Simulation summary

Experimentally, unstrained MgO (Fm-3m) has a bulk modulus of 163.1 GPa (experimental value quoted from Sinogeikin and Bass). Calculations on MgO (space group #216) (keeping the ZnO lattice) with SevenNet-0 (machine-learned potential) yield a B_0 of 107 GPa.